{"compound": "M'-type YTaO4", "experimental value": "YTaO4 (C2/c): optical gap 5.0 eV (single crystal, absorption edge from Tauc plots of polarized transmittance)", "method": "HSE06@PBE", "theoretical lowest direct bandgap [eV]": 6.372}
{"compound": "HgGeSe2", "space_group": "Pmn21", "method": "DFT-HSE06", "theoretical lowest direct bandgap [eV]": 1.049}
{"compound": "(110) HfSiO4 surface", "space_group": "F-43m", "system": "d_slab = 5.8 Å", "method": "HSE06@PBE", "theoretical lowest direct bandgap [eV]": 2.702}
{"compound": "Ga3P2As", "space_group": "P3m1", "method": "HSE06@PBE", "theoretical lowest direct bandgap [eV]": 1.754}
{"compound": "YCl3", "space_group": "C2/m", "system": "two-dimensional crystal, layer count 2", "method": "optB86b-vdW", "theoretical lowest direct bandgap [eV]": 4.782}
{"compound": "double perovskite Cs2AgInF6", "space_group": "Fm-3m", "method": "HSE06@PBE", "theoretical lowest direct bandgap [eV]": 4.026}
{"compound": "1T-HfSe2", "system": "two-dimensional crystal, layer count 4", "experimental value": "bulk HfSe2 (1T, P-3m1): smallest direct gap 2.02 eV (reflectivity)", "method": "HSE06@PBE", "theoretical lowest direct bandgap [eV]": 2.382}
{"compound": "γ-HAlO2", "space_group": "Cmc21", "system": "two-dimensional crystal, 1-layer", "method": "HSE06@PBE", "theoretical lowest direct bandgap [eV]": 5.888}
{"compound": "ordered Ga0.2Al0.8Sb", "space_group": "Imm2", "experimental value": "Ga0.2Al0.8Sb (alloy, F-43m): band gap 1.49 eV (300 K, cast ingot, p-type 8.6e17 to 2.8e18 cm-3, optical)", "method": "HSE06@PBE", "theoretical lowest direct bandgap [eV]": 1.742}
{"compound": "Ta2O5", "space_group": "Pmmn", "system": "(010) surface, 13.0 Å film", "experimental value": "bulk Ta2O5 (Amm2): band gap 4.0 eV (powder, diffuse reflectance)", "method": "HSE06@PBE", "theoretical lowest direct bandgap [eV]": 3.874}
{"compound": "zinc-blende SiGe", "space_group": "F-43m", "system": "(110) surface, 15.9 Å film, hydrogen-capped", "method": "HSE06@PBE", "theoretical lowest direct bandgap [eV]": 1.557}
{"compound": "HfPtS4", "space_group": "P2/m", "system": "two-dimensional crystal, layer count 3", "method": "DFT-HSE06", "remark": "doubtful: the cells may differ in a second way, such as a distortion that only some of them made, so their differences needn't come from the stated change", "theoretical lowest direct bandgap [eV]": 1.968}
{"compound": "(11-20) GeMg2Se3 surface", "space_group": "P-3m1", "system": "d_slab = 7.9 Å", "method": "rSCAN", "theoretical lowest direct bandgap [eV]": 1.494}
{"compound": "(001) SnSe2 surface", "space_group": "Fd-3m", "system": "d_slab = 8.3 Å", "experimental value": "bulk SnSe2 (CdI2 type, P-3m1): smallest direct gap 1.62 eV (single crystal, 300 K, forbidden direct transitions, optical absorption edge)", "method": "HSE06@PBE", "theoretical lowest direct bandgap [eV]": 1.025}
{"compound": "ordered W0.5Mo0.5Se2", "space_group": "Pmmn", "experimental value": "W0.5Mo0.5Se2 (alloy, P63/mmc): smallest direct gap 1.56 eV (optical absorption at room temperature)", "method": "HSE06@PBE", "theoretical lowest direct bandgap [eV]": 1.586}
{"compound": "(0001) InGaO3 surface", "space_group": "R-3", "system": "d_slab = 19.1 Å", "experimental value": "bulk InGaO3 (β-Ga2O3 type, C2/m): band gap 3.3 eV (approximate)", "method": "HSE06@PBE", "theoretical lowest direct bandgap [eV]": 3.050}
{"compound": "InS", "space_group": "R3m", "system": "two-dimensional crystal, 1-layer", "experimental value": "bulk InS (orthorhombic, Pnnm): smallest direct gap 2.58 eV (single crystal, 10 K, optical absorption)", "method": "PBE+D3(BJ)", "theoretical lowest direct bandgap [eV]": 1.946}
{"compound": "lonsdaleite (C)", "space_group": "P63/mmc", "system": "(10-11) surface, 16.4 Å film, hydrogen-capped", "experimental value": "bulk C (diamond, Fd-3m): smallest direct gap 7.12 eV (natural diamond, onset of direct absorption, optical absorption)", "method": "HSE06@PBE", "theoretical lowest direct bandgap [eV]": 2.777}
{"compound": "ordered Mg0.5Cd0.5S", "space_group": "P3m1", "method": "LAK", "theoretical lowest direct bandgap [eV]": 2.779}
{"compound": "(110) zinc-blende GaAs surface", "system": "d_slab = 14.2 Å", "experimental value": "bulk GaAs (F-43m): band gap 1.42 eV (300 K)", "method": "HSE06@PBE", "theoretical lowest direct bandgap [eV]": 1.307}
{"compound": "zinc-blende GaSb", "experimental value": "band gap 0.7 eV (ZnS type, 298 K)", "method": "PBE0@PBE", "theoretical lowest direct bandgap [eV]": 1.603}
{"compound": "GeSi2", "space_group": "C2/m", "system": "(100) surface, 17.7 Å film, hydrogen-capped", "method": "DFT-PBE", "theoretical lowest direct bandgap [eV]": 0.878}
{"compound": "(110) Zn3SO2 surface", "space_group": "Cmc21", "system": "d_slab = 15.5 Å", "method": "PW91", "theoretical lowest direct bandgap [eV]": 1.554}
{"compound": "o-HfO2", "space_group": "Pca21", "experimental value": "HfO2 (phase not stated): smallest direct gap 5.9 eV", "method": "DFT (LDA)", "theoretical lowest direct bandgap [eV]": 4.324}
{"compound": "(111) vacancy-ordered double perovskite Cs2HfCl6 surface", "system": "d_slab = 6.0 Å", "experimental value": "bulk Cs2HfCl6 (Fm-3m): optical gap 5.6 eV (powder, photoluminescence excitation maximum of the intrinsic 375 nm emission)", "method": "DFT-PBEsol", "theoretical lowest direct bandgap [eV]": 4.258}
{"compound": "(11-20) NaBiS2 surface", "space_group": "R-3m", "system": "d_slab = 8.0 Å", "experimental value": "NaBiS2 (alloy, Fm-3m): band gap 1.4 eV (nanostructure, optical absorption)", "method": "PBE+D3(BJ)", "theoretical lowest direct bandgap [eV]": 1.988}
{"compound": "reidite (ZrSiO4)", "space_group": "I41/a", "system": "(001) face, d_slab = 5.2 Å", "method": "HSE06@PBE", "theoretical lowest direct bandgap [eV]": 6.266}
{"compound": "In2GaP3", "space_group": "Imm2", "method": "WC", "theoretical lowest direct bandgap [eV]": 0.794}
{"compound": "(010) ordered Sn0.5Ge0.5O2 surface", "space_group": "Cmmm", "system": "d_slab = 6.6 Å", "method": "PBE0@PBE", "theoretical lowest direct bandgap [eV]": 3.622}
{"compound": "CaZnF4", "space_group": "I41/a", "system": "(001) surface, 5.5 Å film", "method": "HSE06@PBE", "theoretical lowest direct bandgap [eV]": 7.550}
{"compound": "(110) sphalerite-type CdSe surface", "system": "d_slab = 4.3 Å", "experimental value": "bulk CdSe (zincblende, F-43m): band gap 1.7 eV (300 K)", "method": "DFT (LDA)", "theoretical lowest direct bandgap [eV]": 2.026}
{"compound": "CaCdGeP2", "space_group": "P63mc", "method": "PW91", "remark": "doubtful: the gap is so narrow that the bands may be crossed or inverted", "theoretical lowest direct bandgap [eV]": 0.124}